DFT results

| compound | space group | case | lab value | theory | remark | result |
|---|---|---|---|---|---|---|
| Ti2RbCP | P4mm | - | - | PET-OMAD-S (machine-learned potential) | - | formation energy from the elements -0.4 eV/atom |
| Zr2PbSrO6 | Pmm2 | biaxial ε_∥ = +1.6%, (010) plane | - | DFT-PBE | - | a-axis lattice constant 4.213 Å; b-axis length 8.242 Å; unit-cell edge length c 4.332 Å; ρ 6.328 g/cm3; mean NN distance 2.154 Å; shortest O–neighbor distance in the first coordination shell 1.978 Å |
| ordered Cd0.25Zn0.75Se0.5Te0.5 | Pm | biaxial ε_∥ = -1.2%, (001) plane | - | HSE06@PBE | - | theoretical band gap 1.4 eV |
| SrFeOTe | Cmcm | - | - | CHGNet 0.3.0 (machine-learned potential) | doubtful: it relaxed to a cell whose proportions differ from the given one's by over 8%; without LO-TO splitting | highest Γ-point phonon frequency 442 1/cm |
| Sr3Hf3In2C2 | P-4m2 | - | - | DFT (r2SCAN) | - | formation energy from the elements -0.1 eV/atom |
| B-Ta2O5 | C2/c | - | Ta2O5 (Pmmm): volume 12.73 Å³/atom (diffraction) | PBEsol+U | - | volume per atom 12 Å³/atom |
| siderite (FeCO3) | R-3c | biaxial ε_∥ = +2%, (11-20) plane | unstrained FeCO3 (calcite type, R-3c): ordered moment 5 μB (for Fe, neutron diffraction) | DFT-PBEsol | - | density of electronic states g(E) within roughly 0.2 eV on either side of the Fermi level 0.850 states/eV per atom; spin polarization near the Fermi level -100 %; largest local magnetic moment (spin contribution) 3.366 μ_B; strain energy 3.681 meV atom⁻¹; mean biaxial stress (tension positive) 3.160 GPa |
| triclinic V2NiO6 | - | under uniaxial strain of +1% in the [001] direction | - | DFT-PBEsol | - | longest V bond length in the first coordination shell 1.995 Å; mean strain normal to the load axis -0.269 % |
| Sb2SSeI2 | Pmn21 | - | - | MACE-MPA-0+D3(BJ) (machine-learned potential) | without LO-TO splitting | highest Γ-point phonon frequency 289 1/cm |
| Al4NiCo2Ir | Pmmm | biaxial ε_∥ = -1.5%, (001) plane | - | DFT-PBEsol | - | a-axis lattice constant 2.848 Å; b-axis length 5.662 Å; unit-cell edge length c 5.925 Å; ρ 8.285 g/cm3; mean NN distance 2.466 Å; shortest Co–neighbor distance in the first coordination shell 2.436 Å |
| Rb2CrGe3O9 | R3 | - | - | PBE+U | - | volume per atom 17 Å³/atom |
| w-BN | - | - | BN (phase not stated): static permittivity 4.2 (ceramic, 298 K, at 1 MHz) | DFT-PBEsol | - | static relative permittivity 7 |
| CdGe2Cl6 | P-3m1 | - | - | DFT (LDA) | - | volume per atom 23 Å³/atom |
| Hf8C3N3 | C2/m | biaxial ε_∥ = -1%, (001) plane | - | DFT-PBEsol | - | volume per atom 13 Å³/atom |
| rock-salt AgBr | Fm-3m | biaxial ε_∥ = -0.5%, (111) plane | unstrained AgBr (Fm-3m): hole mass 0.79 m_e (single crystal, polaron mass; one of two values from band anisotropy, cyclotron resonance) | WC | doubtful | harmonic mean of the directional hole effective masses 0.490 mₑ |
| Ni2IrCoSi4 | Pm | - | - | DFT (LDA) | - | density of electronic states g(E) within roughly 0.2 eV on either side of the Fermi level 0.368 states/eV per atom |
| CdZnTe2 | P-4m2 | - | - | DFT-PBEsol | without LO-TO splitting | highest Γ-point phonon frequency 173 1/cm |
| WSeTe | - | two-dimensional (2D) nanosheet, +1.5% equibiaxial in-plane strain | - | hybrid DFT (HSE06) | doubtful | ionisation energy 5.0 eV |
| Be2CrCo | Fm-3m | - | - | MACE-MPA-0 (machine-learned potential) | - | volume per atom 9 Å³/atom |
| 3C-SiC | - | (110) plane strained biaxially by +2.25%, remaining dimensions unchanged | - | DFT-PBE | - | strain energy 17.56 meV atom⁻¹; mean biaxial stress (tension positive) 11.59 GPa |
| Al2GaBN4 | P3m1 | - | - | GW (G₀W₀@PBE) | - | theoretical minimum vertical band gap 4.711 eV |
| Co9LaGe4 | I4/mcm | - | - | DFT-PBE | - | volume per atom 13 Å³/atom |
| ordered Ge0.375Si0.625 | Amm2 | biaxial ε_∥ = -2%, (100) plane | - | DFT (r2SCAN) | - | theoretical minimum vertical band gap 0.463 eV |
| MnI2 | - | two-dimensional (2D) nanosheet, uniaxial strain of +2% parallel to the shortest primitive vector | - | DFT-PBEsol | - | E_vac − E_CBM 4.2 eV |